AlB6N7 in Fmm2, at 4 GPa by SevenNet-l3i5+D3(BJ) (machine-learned potential) → volume per atom 8.7 Å³/atom
6H-carborundum, +4.5% biaxial strain parallel to (0001) by GFN1-xTB (tight binding) → volume per atom 12.1 Å³/atom [experiment: unstrained SiC (6-layer polytype, P63mc): volume = 10.36 Å³/atom (diffraction)]